1. C2N2O6S2 [C2/c], at 6 GPa: r2SCAN+rVV10 computed band gap 4.02 eV
2. In6S7 [P21/m], +1.5% biaxial strain in the (001) plane: M08-SO (remark: doubtful: the step to a band edge, which was taken from another method's bands, may not hold here) computed band gap 2.78 eV; vs lab value: unstrained In6S7 (P21/m): band gap 0.64 eV (single crystal, electrical conductivity and Hall coefficient against temperature)
3. cesium plutonyl chloride [No. 12]: HSE06 computed band gap 2.83 eV
4. MgPtGa intermetallic [No. 189]: r2SCAN computed band gap 0.00 eV
5. SrAu2GeO4 [No. 23]: revPBE0 computed band gap 1.88 eV
6. In4Bi3Sb (indium bismuth antimonide) [No. 107]: HISS (remark: doubtful: it relaxed to a cell whose proportions differ from the given one's by over 8%) computed band gap 0.00 eV
7. C6H8Cl2N2Ni [No. 13], pressurized to 4.5 GPa: LDA+U computed band gap 2.43 eV
8. C28H32CdO9 [No. 5]: r2SCAN+rVV10 computed band gap 3.05 eV
9. sodium carbonate [No. 194], -0.5% biaxial strain parallel to (0001): M06-SX computed band gap 5.29 eV
10. magnesium titanate [No. 99]: GW (G0W0@PBE) computed band gap 4.52 eV; vs lab value: MgTiO3 (geikielite, R-3): band gap 3.7 eV
11. MgLa2CoC (magnesium lanthanum cobalt carbide) [No. 123], pressurized to 2 GPa: TM computed band gap 0.00 eV
12. In2BiSe (indium bismuth selenide) [No. 166]: LDA computed band gap 0.00 eV
13. LuCu2O4 [I41/a], +2% uniaxial strain along [001]: BEEF-vdW computed band gap 0.00 eV
14. Ga2Sc3N5 [C2/m]: HSE06 computed band gap 2.22 eV
15. Ga3AlPAs3 [No. 156], (10-10)-plane biaxial strain: +2%, cell clamped out of plane: HSE06 computed band gap 1.50 eV
16. AuCu3 [I4/mmm]: r2SCAN computed band gap 0.00 eV; vs lab value: AuCu3 (phase not stated): band gap 0 eV (metallic, no gap)
17. Pd4Ag2ZnGa intermetallic [No. 123]: HSE06 computed band gap 0.00 eV
18. Mo3GeSi5 [No. 107], (110)-plane biaxial strain: +2%, cell clamped out of plane: PBEsol+DMFT computed band gap 0.00 eV
19. ScPd6Ge2 (scandium palladium germanide) [No. 189]: LDA computed band gap 0.00 eV
20. TiWMo2Si2Ge6 [No. 44]: PBEsol computed band gap 0.00 eV
21. Co5Si6 (cobalt silicide) [No. 71]: HSEsol computed band gap 0.00 eV
22. CsRbNa2SeS [No. 38]: HSEsol computed band gap 2.96 eV
23. CBrN [No. 160]: HISS+SOC computed band gap 7.36 eV
24. LiNbO3-type TiMnO3, pressurized to 5 GPa: PBEsol computed band gap 0.69 eV
25. Ag2GeSTe2 [No. 36]: B1WC computed band gap 0.65 eV
26. La2SeO5 [Aem2]: r2SCANh computed band gap 4.63 eV
27. Cd5S2SeTe2 [No. 8]: HSE06 computed band gap 1.32 eV
28. X2-scandium oxyorthosilicate, -0.75% biaxial strain parallel to (001): LDA computed band gap 4.40 eV
29. MgCd2ZnTe4 [R3m], R3m order with 20% unlike pairs: r2SCAN computed band gap 1.34 eV
30. C4H4N6S2 [No. 15], pressurized to 4 GPa: r2SCAN+rVV10 computed band gap 3.67 eV
31. Rb2VF4 (rubidium vanadium fluoride) [No. 139], uud spin arrangement: HSE06 computed band gap 3.14 eV
32. BaLaPSe [No. 160]: LAK computed band gap 1.46 eV